DFT results

ordered Sn0.5Ge0.5Se0.5Te0.5 (#160) by GGA-PBEsol → volume 26.2 Å³/atom
SiGe (P-6m2) by r²SCAN → volume 21.3 Å³/atom
Li2TlI3 (P-4m2) by mBEEF → volume 35.4 Å³/atom
Ta4Cu3 (#191) by r²SCAN+SOC → volume 15.1 Å³/atom
ordered CdS0.5Se0.5 (#122) by LDA → volume 25.3 Å³/atom
TaW5 (#12) by EAM (force field) → volume 16.1 Å³/atom
FeCo5Pd2 (#156) by EAM (force field) → volume 12.3 Å³/atom
Ti6TaMoCu4 (#139) by HSE → volume 15.3 Å³/atom
Al2O3 (P63/mmc) by MACE-MPA-0 (machine-learned potential) → volume 9.3 Å³/atom [measured: Al2O3 (R-3c): volume = 8.50 Å³/atom (diffraction)]
Zr4NiPd3Bi4 (#42) by r²SCAN+D3(BJ) → volume 23.5 Å³/atom
La8Pt2Se2TeS3 (C2/m) by GGA-PBEsol → volume 26.8 Å³/atom
Hf2ZrPdNiCuAl3 (Pm) by GGA-PBEsol → volume 16.2 Å³/atom
ordered ZnSe0.4Te0.6 (#44) by SevenNet-l3i5 (machine-learned potential) → volume 27.1 Å³/atom
Pb4MgTe2SSe2 (#107) by PET-OMat-S (machine-learned potential) → volume 30.7 Å³/atom
ZrSb (#63) by GGA-PBEsol → volume 22.9 Å³/atom
Si2As2O (#36) by HSE → volume 20.4 Å³/atom